Calculated properties

1. VOCl in #59: r²SCAN+D3(BJ) calculated electronic band gap 0.17 eV [measured: band gap = 2.0 eV (orthorhombic layered oxyhalide (FeOCl type), optical absorption)]
2. MoSeS in C2/m: LDA calculated electronic band gap 0.80 eV [measured: MoSeS (P3m1): optical gap = 1.68 eV (film, 1 layer, photoluminescence)]
3. CaSeO₄ (001) surface in #88, t_film = 5.8 Å: PBEsol calculated electronic band gap 3.68 eV
4. VGaPb₂O₆ in #123: PBEsol calculated electronic band gap 0.00 eV
5. AgW₂ (11-20) surface in #164, t_film = 9.3 Å: PBE calculated electronic band gap 0.00 eV
6. Si₃GeSn₂ (100) surface in #44, film thickness: 6.1 Å, termination: H: PBEsol calculated electronic band gap 1.02 eV
7. Rh (111) surface, t_film = 4.4 Å: rev-vdW-DF2 calculated electronic band gap 0.00 eV [measured: bulk Rh (Fm-3m): band gap = 0 eV (a metal, no gap)]
8. MoW₂Nb₂ (100) surface in #12, t_film = 6.5 Å: PBE calculated electronic band gap 0.00 eV
9. D03 AlCu₃ (110) surface, t_film = 8.3 Å: LDA calculated electronic band gap 0.00 eV
10. Co₈Mo₃Nb in #115: PBE calculated electronic band gap 0.00 eV
11. Y₂Be₃As₄ in #187: WC calculated electronic band gap 0.00 eV
12. Ti₂PbSrO₆ in #123: r²SCAN calculated electronic band gap 2.30 eV [measured: Pb0.5Sr0.5TiO3 (alloy): optical gap = 3.55 eV (film)]